Computed values

Within vdW-DF2, BiIn2IrO8 (space group Cmmm) ((001) biaxial strain, ε = -1.6%) is found to have a net magnetization of 0.1 μB/atom. Mn5Si2Al (space group I4/mmm) was studied in GGA-PBEsol, where its net magnetization equals 0.6 μB/atom. Within HSE, SnMnLi2Se4 (space group I-4) is found to have a net magnetization of 0.0 μB/atom. Al6Co5Ag (space group Cmmm) was studied in HSE, where its net magnetization equals 0.4 μB/atom. Within LDA, Ni2Au3Ca (space group P6/mmm) is found to have a net magnetization of 0.0 μB/atom. Ti2FePt9 (space group P4/mmm) was studied in optB88-vdW (remark: not the ground state), where its net magnetization equals 0.4 μB/atom. Within LDA, LiFeSe2 (space group I-42d) (remark: not the ground state) is found to have a net magnetization of 0.2 μB/atom. ordered VSe1.5Te0.5 (space group R3m) (fixed Mo2Se3Te cell) was studied in r2SCAN+rVV10, where its net magnetization equals 0.3 μB/atom. Within r2SCAN+rVV10, MnCoPdAu6 (space group Cm) is found to have a net magnetization of 0.7 μB/atom. CrPt9Ag2 (space group P4/mmm) (spins ferromagnetic) was studied in HSE03, where its net magnetization equals 0.3 μB/atom. Within r2SCAN+rVV10, CrCo2S4 (space group I-42m) (remark: doubtful) is found to have a net magnetization of 0.5 μB/atom. Within r²SCAN, Al4IrCeSi2 (space group P4/mmm) is found to have a net magnetization of 0.1 μB/atom. RuMn (space group P4/mmm) was studied in MVS, where its net magnetization equals 0.0 μB/atom. Within HSE, ZnCoSr3O6 (space group R-3c) (ferromagnetic) is found to have a net magnetization of 0.1 μB/atom. Within GGA-PBEsol, Ni4PtFeMn4 (space group P4mm) (+1.6% equibiaxial strain in (001), other strain components zero) is found to have a net magnetization of 2.0 μB/atom. MoNbTaZrS8 (space group Pmm2) was studied in r2SCAN+D3(BJ) (remark: doubtful), where its net magnetization equals 0.1 μB/atom. NiK2Cl4 (space group I4/mmm) was studied in MS0 (remark: doubtful: the run may have ended in a false, metastable or unconverged electronic or spin state), where its net magnetization equals 0.1 μB/atom. Within LAK, SnCo2 (space group P63/mmc) (fixed Co2Ge cell) is found to have a net magnetization of 0.6 μB/atom. When unstrained SnCo2 (P63/mmc) is measured, the saturation moment per atom is 0.2667 μB (polycrystal, 10 K, magnetometry). Mn2VTiS8 (space group P1) was studied in rVV10, where its net magnetization equals 0.5 μB/atom. Within GGA-PBEsol, AuCu3-type Sn3Gd (remark: not the ground state) is found to have a net magnetization of 1.7 μB/atom. wolframite WNiO4 (at p = 2 GPa) was studied in GGA-PBEsol, where its net magnetization equals 0.3 μB/atom. Al3Fe4Mn (space group P4/mmm) was studied in LDA (remark: doubtful), where its net magnetization equals 0.1 μB/atom. Zr3CrSe6 (space group R-3) was studied in HSE, where its net magnetization equals 0.4 μB/atom. Pt2CoW (space group I4/mmm) (AFM stacking of FM (101) layers) was studied in SOGGA11, where its net magnetization equals 0.0 μB/atom.